Computed values

Compound, Space group, Case, Method, Remark, Result, experiment
orthorhombic hafnium zirconium chromium nitride (HfZrCrN3), Imm2, -, SevenNet-l3i5 (machine-learned potential), without LO-TO splitting, maximum zone-center phonon frequency (no LO-TO splitting) 746 cm⁻¹, -
orthorhombic ordered W0.75Mo0.25O3, Pmm2, -0.8% biaxial strain in the (001) plane, WC, -, ΔE vs. the undeformed cell 2.434 meV per atom; average in-plane stress (tensile positive) -3.603 GPa, -
tetragonal hafnium nitride (Hf2N), P42/mnm, at 16 GPa, DFT (PBEsol), -, density of states within about 0.2 eV of the Fermi energy 0.411 states/eV per atom, -
rhombohedral ordered Cd0.5Zn0.5Te, R3m, -, DFT (PBEsol), -, calculated band gap E_g 0.53 eV, -
trigonal ordered Cd0.5Hg0.5S, P3m1, +0.75% biaxial strain in the (0001) plane, DFT (LDA), -, volume per atom 24.8 Å³ per atom, -
PbZnSSe, R3m, -, DFT (PBE), -, frequency of the lowest Γ-point optical mode (negative values denote imaginary frequencies) 28.34 cm⁻¹, -
pyrite-type CdS2, -, +2% uniaxial strain along [111], HSE06@PBE, -, calculated band gap E_g 2.06 eV, -
cubic ZrO2, -, -, DFT (r2SCAN), -, volume per atom 11.0 Å³ per atom, volume 11.34 Å³/atom (diffraction)
indium sulfide (InS), -, "2D sheet, +1.6% uniaxial strain in its plane, at right angles to a shortest lattice vector", DFT (PBE), -, calculated band gap E_g 1.60 eV, -
tetragonal lead zinc sulfide (PbZnS2), P-4m2, on the lattice of CdZnS2, DFT (r2SCAN), -, calculated lowest direct band-gap energy E_dir 1.779 eV, -
tetragonal barium niobium tin oxide (Ba2NbSnO6), P4/mmm, -2.25% biaxial strain in the (001) plane, SCAN, -, density of states within about 0.2 eV of the Fermi energy 0.304 states/eV per atom, -
1T-PtSe2, -, +2.25% shear strain between [1-100] and [0001], rev-vdW-DF2, -, frequency of the lowest Γ-point optical mode (negative values denote imaginary frequencies) 164.2 cm⁻¹, -
monoclinic ordered Ge0.375Si0.625, Pm, -1.6% uniaxial strain along [100], HSEsol, -, calculated band gap E_g 0.59 eV, -
cubic copper oxide (Cu2O), Pn-3m, -, DFT (PBEsol), -, Hill-averaged shear modulus G_H 5.38 GPa; modulus of elasticity (Hill average) 15.91 GPa; elastic modulus C11 142.8 GPa; elastic modulus C12 125.4 GPa; elastic modulus C44 3.87 GPa, "shear modulus 10.3 GPa (single crystal, ultrasonic), Young's modulus 30.12 GPa (cuprite), C11 126.1 GPa (cuprite, 293 K), C12 100.3 GPa (pulse-echo), C44 12.1 GPa (pulse-echo)"
L12 TaCo3, Pm-3m, -, MS2, -, volume per atom 11.5 Å³ per atom, volume 12.36 Å³/atom (diffraction)
MnSe, R-3m, +1% biaxial strain in the (0001) plane, PBEsol+U, -, largest local magnetic moment (spin contribution) 4.495 Bohr magnetons, -
monoclinic scandium gallium aluminum nitride (ScGaAl2N4), Cm, -1.5% uniaxial strain along [010], DFT (r2SCAN), -, calculated lowest direct band-gap energy E_dir 3.894 eV, -
rhombohedral SrSnHfZrO6, R3m, -1% biaxial strain in the (0001) plane, CHGNet 0.3.0 (machine-learned potential), -, ΔE vs. the undeformed cell 1.402 meV per atom; average in-plane stress (tensile positive) -1.528 GPa, -
rhombohedral potassium sodium chromium chloride (K3NaCrCl6), R-3m, at 2 GPa, MACE-MPA-0 (machine-learned potential), -, volume per atom 27.1 Å³ per atom, -
orthorhombic tantalum oxide (Ta2O5), Pmmn, -0.75% uniaxial strain along [001], DFT (PBEsol), -, harmonic average of the effective mass of holes over crystal directions 2.086 mₑ; ΔE vs. the undeformed cell 1.706 meV per atom; applied uniaxial stress (σ > 0 for tension) -5.212 GPa, -
TaWS2Se2, P3m1, +3% biaxial strain in the (0001) plane, DFT (PBE), -, density of states within about 0.2 eV of the Fermi energy 0.434 states/eV per atom, -
trigonal tin platinum selenide (SnPtSe4), P-3m1, -, DFT (PBE), -, density of states within about 0.2 eV of the Fermi energy 0.091 states/eV per atom, -
GeBi2Te4, -, sheet, hybrid DFT (HSE06), -, calculated band gap E_g 1.37 eV, -
CdF2, -, "sheet, +1% biaxial strain in its plane", DFT (LDA), -, EA 5.05 eV, -